DFT results

When TaNbC (Pnma) is calculated with r²SCAN, the bulk modulus is 255 GPa.
When NiPS3 (C2/m) is calculated with r2SCAN+rVV10, the bulk modulus is 40 GPa.
When SrIr2BeB (Fdd2) is calculated with GGA-PBEsol, the bulk modulus is 145 GPa.
We ran r2SCAN+rVV10 on RbAl3SnAs4 (P3m1) and found that its bulk modulus is 50 GPa.
When MoTeF10 (P21) is calculated with r2SCAN+rVV10, the bulk modulus is 13 GPa.
Measurements on HoB4 (P4/mbm) find a bulk modulus of 177.7 GPa (powder, 295 K, diamond-cell XRD to 10 GPa). When HoB4 (holmium tetraboride) (P4/mbm) is calculated with r²SCAN, the bulk modulus is 188 GPa.
We ran r²SCAN on Zr5N6 (P-3m1) and found that its bulk modulus is 227 GPa.
When Cs2ZnTe2 (Pccm) is calculated with r2SCAN+rVV10, the bulk modulus is 17 GPa.